DFT results

Task: estimate the r2SCAN+rVV10 result for C₂₀H₁₈N₂O₈ (space group #2).
Answer: calculated least direct gap 2.60 eV

Q: What does r2SCAN give for Ru1 Sc3 Te2 Zr3 (space group #189)?
A: The width of hyperbolic range is 0.00 eV and the mean interband ε2 from 800 to 2500 nm is 38.

Q: What does r2SCAN give for Ag2 Pd3 (space group #166)?
A: The volume is 15.8 Å³ per atom.

Q: What does r2SCAN+rVV10 give for Ca1 Pd3 Sb4 Sr2 (space group #115)?
A: The electrons per atom (filled shells, Pd 4d) is 9.4, the band centre from the Fermi level (filled shells, Pd 4d) is -3.07 eV, the electrons per atom (filled shells, Sb 5s) is 1.7, the band centre from the Fermi level (filled shells, Sb 5s) is -9.35 eV, the electrons per atom (filled shells, Sb 5p) is 4.0 and the band centre from the Fermi level (filled shells, Sb 5p) is -2.75 eV.

Task: estimate the r2SCAN+U result for Co1 O6 V2 (space group #14).
Answer: volume 10.3 Å³ per atom
When Co1 O6 V2 (C2) is measured, the volume is 11.12 Å³/atom (diffraction).

Q: What does r2SCAN+rVV10 give for BaCa5Te6 (space group C2/m)?
A: The electron mass (along b) is 0.38 m_e and the electron mass (across that direction) is 0.37 m_e.

Q: What does r2SCAN give for Ag1 Mg1 P1 (space group #216)?
A: The electrons per atom (filled shells, Ag 4d) is 9.9, the band centre from the valence band top (filled shells, Ag 4d) is -4.97 eV, the electrons per atom (filled shells, P 3p) is 4.8 and the band centre from the valence band top (filled shells, P 3p) is -3.32 eV.

Task: estimate the r2SCAN+rVV10 result for Ag1 Ca2 Sc1 Te4 (space group #10).
Answer: electron mass (along b) 0.30 m_e, electron mass (along [101]) 0.39 m_e and electron mass (along [10−1]) 25 m_e

Q: What does r2SCAN shifted to the HSE06 gap give for CaAl2TeO6 (space group C2/c)?
A: The onset of direct absorption at 1 per μm is 4.54 eV, the calculated onset above band gap is 0.04 eV, the onset of direct absorption at 10 per μm is 4.62 eV, the direct absorption at 589 nm is 0.00 per μm and the efficiency of an ideal solar cell 0.5 μm thick by direct absorption is 0.0 %.

Q: What does r2SCAN give for BaAgZnF6 (space group C2)?
A: The magnetisation is 0.077 T.

Task: estimate the HSE06 result for Mg(IO3)2 (space group P21).
Answer: calculated band gap 4.99 eV

Q: What does r2SCAN+rVV10 give for H1 S2 Sc1 (space group #36)?
A: The hole mass (along a) is 0.29 m_e, the hole mass (along c) is 0.75 m_e and the hole mass (along b) is 4.5 m_e.

Q: What does r2SCAN give for Bi1 O8 Rb1 Se2 (space group #148)?
A: The calculated least direct gap with spin-orbit coupling is 3.51 eV.

Q: What does r2SCAN+U give for La2MnCrO6 (space group P-1)?
A: The net moment is 0.00 μB per atom.

Task: estimate the r2SCAN + spin-orbit coupling result for Ca3 P2 (space group #164).
Answer: valence spin splitting 0.00 meV, valence spin splitting coefficient α 0.00 eV Å, conduction spin splitting 0.00 meV and conduction spin splitting coefficient α 0.00 eV Å

Task: estimate the r2SCAN+rVV10 result for C4H6O2S4 (space group P-1).
Answer: nearest neighbours (C–H) 1.09 Å, nearest neighbours (C–O) 1.21 Å and nearest neighbours (C–S) 1.75 Å

Q: What does r2SCAN+rVV10 shifted to the HSE06 gap give for Al2 As4 Ba3 (space group #62)?
A: The calculated onset above band gap is 0.17 eV, the onset of direct absorption at 10 per μm is 2.49 eV, the direct absorption at 589 nm is 1.7 per μm and the efficiency of an ideal solar cell 0.5 μm thick by direct absorption is 21.2 %.

Task: estimate the r2SCAN+rVV10 result for Ag1 Br6 Ca1 Rb2 (space group #123).
Answer: net moment 0.00 μB per atom

Task: estimate the r2SCAN+U+rVV10 result for Fe1 I4 Li2 (space group #111).
Answer: electron density of states mass 15 m_e, effective density of conduction states at 300 K 1.5e+21 per cm³, distance to the next conduction band of its spin 0.15 eV, hole mass 5.2 m_e, hole density of states mass 6.0 m_e and effective density of valence states at 300 K 3.7e+20 per cm³

Task: estimate the r2SCAN+rVV10 result for Cs3VO3Se (space group P21/m).
Answer: hole mass (along b) 3.8 m_e and hole mass (along a) 12 m_e

Task: estimate the r2SCAN+rVV10 result for Ba4Sn2Bi5 (space group P2/m).
Answer: mean Bader basin volume (Ba) 30.4 Å³, mean Bader basin volume (Sn) 37.4 Å³ and mean Bader basin volume (Bi) 43.3 Å³

Q: What does r2SCAN give for Ga2 La8 Zn1 (space group #12)?
A: The elastic constant (C44) is 27.6 GPa, the elastic constant (C55) is 3.3 GPa, the elastic constant (C66) is 18.1 GPa, the elastic constant (C15) is -2.5 GPa, the elastic constant (C25) is -2.6 GPa and the elastic constant (C35) is 2.3 GPa.

Task: estimate the r2SCAN result for GdY3O6 (space group C2).
Answer: electron density of states mass 0.60 m_e, effective density of conduction states at 300 K 1.2e+19 per cm³, distance to the next conduction band of its spin 0.34 eV, distance to the conduction bottom of the other spin 0.00 eV, hole mass 6.0 m_e and hole density of states mass 6.6 m_e

Q: What does r2SCAN+rVV10 give for Bi1 Sn1 Te3 Tl1 (space group #11)?
A: The volume is 34.7 Å³ per atom.